DFT results

According to r2SCAN+rVV10, LuSi (space group Cmcm) has an energy of formation of -0.9 eV/atom.
According to PBE+D3, Bi2Hg3S2Cl8 (space group C2/m, monoclinic) has an energy of formation of -0.8 eV/atom.
At the BEEF-vdW, with its ensemble's spread level, CaNb2O6 (calcium niobium oxide) (space group Pbcn, orthorhombic) shows an energy of formation of -2.9 eV/atom. When CaNb2O6 (Pbcn) is measured, the formation enthalpy is -2664 kJ/mol (powder, 298.15 K).
According to BLYP, CsVO3 (space group Pbcm) (remark: it relaxed far from the starting structure) has an energy of formation of -2.5 eV/atom.